{"compound": "Ca7Cu8NiO16", "space_group": "Amm2", "method": "r2SCAN+U", "mean atomic volume [Å³/atom]": 12}
{"compound": "Hf4Sn2N3", "space_group": "P-3m1", "method": "r²SCAN", "mean atomic volume [Å³/atom]": 15}
{"compound": "Ca2PtZn2As3", "space_group": "P6_3/mmc", "method": "r²SCAN", "mean atomic volume [Å³/atom]": 21}
{"compound": "TiCoRh2", "space_group": "P4/mmm", "method": "r²SCAN", "mean atomic volume [Å³/atom]": 14}
{"compound": "LiAlSn2(BO3)4", "space_group": "R-3", "method": "r²SCAN", "mean atomic volume [Å³/atom]": 9}
{"compound": "tetragonal copper(I) sulfide", "method": "r2SCAN+rVV10", "mean atomic volume [Å³/atom]": 14, "expt.": "volume 15.02 Å³/atom (diffraction)"}
{"compound": "hexagonal BaTiO3", "space_group": "P63/mmc", "method": "HSE", "mean atomic volume [Å³/atom]": 13, "expt.": "volume 13.21 Å³/atom (296 K, diffraction)"}
{"compound": "In5SnSb3Te", "space_group": "P1", "method": "HSE06+D3", "mean atomic volume [Å³/atom]": 34}
{"compound": "hexagonal niobium disilicide", "method": "r²SCAN", "mean atomic volume [Å³/atom]": 15, "expt.": "volume 14.60 Å³/atom (diffraction)"}
{"compound": "defect stannite cadmium indium telluride", "method": "r2SCAN+rVV10", "mean atomic volume [Å³/atom]": 35, "expt.": "CdIn2Te4 (I-4): volume 34.10 Å³/atom (diffraction)"}
{"compound": "Ag12Cd6Sn4TaMoTe12Se12", "space_group": "C2", "method": "r2SCAN+rVV10", "mean atomic volume [Å³/atom]": 30}
{"compound": "BaNd5Te8", "space_group": "I-4", "method": "r2SCAN+rVV10", "mean atomic volume [Å³/atom]": 32}
{"compound": "Sr4SnTeSe", "space_group": "I212121", "method": "r2SCAN+rVV10", "mean atomic volume [Å³/atom]": 34}
{"compound": "CsTi24Ta6Ga9C18O6", "space_group": "P-62m", "method": "r²SCAN", "mean atomic volume [Å³/atom]": 13}
{"compound": "VPd7Al12", "space_group": "P3m1", "system": "non-spin-polarized", "method": "r²SCAN", "mean atomic volume [Å³/atom]": 16}
{"compound": "MgInF5", "space_group": "P-1", "method": "r²SCAN", "mean atomic volume [Å³/atom]": 14}